Calculated properties

Compound	Symmetry	System	measured	Method	Remark	Volume per atom [Å³ per atom]
Ba2Lu2O5	No. 123	-	-	DFT (r2SCAN)	-	17.2
InGa3As3Sb	No. 6	-	-	PET-OMat-S (machine-learned potential)	-	26.9
MoNi3	No. 223	-	MoNi3 (Pmmn): volume = 11.90 Å³/atom (diffraction)	DFT (r2SCAN)	-	11.7
GaAlSeS	No. 156	ε_biax = -2% in the (0001) plane	-	r2SCAN+D3(BJ)	-	22.5
AgCdGaTe3	No. 1	-	-	hybrid DFT (HSE06)	-	32.4
Cd5ZnO6	P-4m2	-	-	DFT (PBEsol)	-	18.8
HfInSeS	R3m	-	-	DFT (PBEsol)	-	22.9
cubic ZnO2	-	ε_biax = +0.5% in the (110) plane	-	PET-OMat-S+D3(BJ) (machine-learned potential)	-	10.0
CdHg2Be2O5	No. 160	-	-	DFT (PBEsol)	-	12.1
Cs2NaInH6	Fm-3m	-	-	OFR2	-	16.7
BaSrCu2P2	P-3m1	-	-	hybrid DFT (HSE06)	-	22.2
Al8P4As3Sb	No. 156	-2.25% [11-20] uniaxial strain	-	DFT (PBEsol)	-	22.0
Zn3CdO2S2	No. 5	ε_biax = +3% in the (001) plane	-	PET-OMAD-S+D3(BJ) (machine-learned potential)	-	16.1
3R-NbSe2	-	-	volume = 21.62 Å³/atom (diffraction)	optB88-vdW	-	23.0
AgPdIn2Bi2	No. 22	-	-	DFT (PBEsol)	-	22.9
Na4GaBr5	No. 87	-	-	PET-OMat-S (machine-learned potential)	-	28.5
Hf3RuCN3	No. 221	-	-	SG4	-	11.2
ZrFe2Ga	Fm-3m	-	-	DFT (r2SCAN)	-	14.9
CuSe2O5	No. 15	-	volume = 13.97 Å³/atom (292 K, diffraction)	rVV10	not the ground state	14.1
LiYI4	No. 10	-	-	r2SCAN+D3(BJ)	-	37.2
BeCuSn2As4	No. 121	-	-	MACE-MPA-0 (machine-learned potential)	-	23.7
AgHg2AlSe3S	Cm	-	-	DFT (PBEsol)	-	25.4
Ga3AlP3Sb	No. 160	-	-	hybrid DFT (HSE06)	-	22.4
NiCuAs	No. 129	-	-	SevenNet-l3i5 (machine-learned potential)	doubtful: it relaxed to a cell whose proportions differ from the given one's by over 8%	13.6